Computed values

crystal & space group & system & measured & functional & remark & result \\
\hline
PdTeSe & P3m1 & - & - & HSE06 & - & density of states within about 0.4 eV of the Fermi energy 0.335 states/eV per atom \\
Cd$_2$P$_3$SbSn$_2$ & C2, no. 5 & biaxially strained by +4.5% in the (010) plane & - & PET-OMat-S (machine-learned potential) & - & energy difference ΔE with respect to the unstrained lattice 22.24 meV atom⁻¹; half-trace of the in-plane stress tensor (compression negative) 2.611 GPa \\
Ca2AlGaTa2O10 & C2 & - & - & r2SCAN & - & volume per atom 12.8 Å3/atom \\
CdAlBiTe & R3m & - & - & r2SCAN & - & unit-cell parameter a 4.545 Å; c 22.49 Å; crystallographic density D$_x$ 5.892 g/cm3; average nearest-neighbour interatomic distance 2.734 Å \\
MgTe & Fm-3m & - & MgTe (P63mc): volume = 32.42 Å³/atom (diffraction) & PBEsol & - & volume per atom 25.7 Å3/atom \\
AlGaHgSeTe$_3$ & P1, no. 1 & - & - & PBEsol & - & heat of formation -0.36 eV per atom \\
CaGaIrSi & R3m, no. 160 & lattice parameters set to CaIrGaAl values & - & optB88-vdW & - & density of states within about 0.2 eV of the Fermi energy 0.458 states/eV per atom; mean Fermi velocity ⟨v$_F$⟩ 6.344 10⁵ m/s \\
ordered Ga$_{0.8}$Al$_{0.2}$Sb & Imm2, no. 44 & under +2.25% shear between [001] and [010] & - & r2SCAN & without LO-TO splitting & maximum zone-center phonon frequency (no LO-TO splitting) 319 cm^-1 \\
Cd$_3$P$_4$Sb$_4$Zn & P1, no. 1 & - & - & r2SCAN & - & hole effective mass m$_h$* harmonically averaged over directions 0.180 m₀; max. Γ phonon freq. (computed cell) 421.4 cm^-1; enthalpy of mixing ΔH$_{mix}$ from the C2 end members CdSbP and ZnSbP 0.220 meV atom⁻¹ \\
Be$_2$Br$_6$CsK & Cm, no. 8 & biaxially strained by +1.5% in the (100) plane & - & r2SCAN & - & direction-averaged optical dielectric constant 2.718; static refractive index n(0) averaged over directions 1.649 \\
Rb2CsKAg4S4 & C2/m & - & - & HISS & - & minimum optical phonon frequency ω$_{min}$ at the Γ point (imaginary modes negative) 45.40 cm^-1 \\
GeMg$_2$O$_8$SnZn$_2$ & C2/m, no. 12 & - & - & r2SCAN+rVV10 & - & heat of formation -2.19 eV per atom \\
AgAl$_2$Cu$_2$Pt$_3$ & Fmmm, no. 69 & - & - & PET-MAD-S 1.6 (machine-learned potential) & - & Debye temperature from elastic wave velocities 312.8 K \\
CaNiGeSi2 & I4mm & - & - & PET-OMat-S (machine-learned potential) & - & minimum optical phonon frequency ω$_{min}$ at the Γ point (imaginary modes negative) 115.4 cm^-1 \\
CoRu$_2$Ta & P4/mmm, no. 123 & - & - & MS2 & - & heat of formation -0.19 eV per atom \\
BrCl$_5$Cs$_2$Po & I4mm, no. 107 & biaxially strained by +3% in the (100) plane & - & PBEsol & - & energy difference ΔE with respect to the unstrained lattice 3.511 meV atom⁻¹; half-trace of the in-plane stress tensor (compression negative) 0.528 GPa \\
HfMnPtRh & F-43m, no. 216 & - & - & PET-OMat-S (machine-learned potential) & - & minimum optical phonon frequency ω$_{min}$ at the Γ point (imaginary modes negative) 91.30 cm^-1 \\
IrCo2Al3 & Cmmm & - & - & r2SCAN & - & electron-phonon mass enhancement parameter λ 0.075; conduction-electron mean free path at 300 K 69.84 nm \\
BiIn$_4$Ni$_4$Sb$_3$ & P-43m, no. 215 & - & - & AM05 & - & density of states within about 0.4 eV of the Fermi energy 0.424 states/eV per atom \\
InIr$_7$ & Fm-3m, no. 225 & - & - & SOGGA & doubtful & density of states within about 0.2 eV of the Fermi energy 0.769 states/eV per atom \\
kesterite copper cadmium germanium sulfide & - & - & Cu2CdGeS4 (orthorhombic, Pmn21): band gap = 2.05 eV & evGW0@PBEsol & - & calculated bandgap energy 1.25 eV \\
Al$_3$Ga$_3$Ni$_4$Ta$_2$ & I4/mmm, no. 139 & - & - & LDA & doubtful: it includes the strain energy of another functional's geometry & heat of formation -0.46 eV per atom \\
As$_2$LuO$_8$Sc & I-4, no. 82 & - & - & mBEEF & - & volume per atom 10.9 Å3/atom \\
SeSi$_2$TeZr$_2$ & P4mm, no. 99 & biaxially strained by +1% in the (110) plane & - & HSE06 & - & calculated bandgap energy 0.00 eV \\
AgAlSe2 & P3m1 & - & AgAlSe2 (I-42d): band gap = 2.55 eV & PBEsol & - & calculated minimum direct band gap 1.008 eV \\
PbSiGe2 & C2/m & +3% uniaxial strain along [010] & - & PET-OMat-S (machine-learned potential) & without LO-TO splitting & maximum zone-center phonon frequency (no LO-TO splitting) 345 cm^-1 \\
ordered Sn$_{0.25}$Si$_{0.75}$ & Pmma, no. 51 & -1% uniaxial strain parallel to [001] & - & GFN1-xTB (tight binding) & - & energy difference ΔE with respect to the unstrained lattice 0.350 meV atom⁻¹; σ (uniaxial, tension positive) -0.607 GPa \\
aluminium monoxycarbide (Al$_2$CO) & P-4m2, no. 115 & - & - & HSE06 & - & calculated bandgap energy 1.94 eV \\
Rb2KAt3 & P-3m1 & - & - & LDA & - & hole effective mass m$_h$* harmonically averaged over directions 0.718 m₀; G$_{VRH}$ 6.29 GPa; VRH Young's modulus 16.36 GPa; second-order elastic constant C$_{11}$ 21.83 GPa; second-order elastic constant C$_{12}$ 7.22 GPa \\
BaPbF4 & P4/mmm & - & - & HSE06 & - & calculated minimum direct band gap 6.407 eV; hole effective mass m$_h$* harmonically averaged over directions 2.382 m₀ \\
GaNaS$_4$Sn & I-4, no. 82 & - & GaNaS4Sn (cubic): density = 3.069 g/cm³ (X-ray density) & r2SCAN & - & crystallographic density D$_x$ 3.093 g/cm3; average nearest-neighbour interatomic distance 2.372 Å; unit-cell parameter a 6.313 Å; c 9.152 Å; average distance from the Na site to its 4 nearest neighbors 2.786 Å \\
Al3GaSb2Bi2 & Fmm2 & - & - & MACE-MPA-0 (machine-learned potential) & - & heat of formation -0.05 eV per atom \\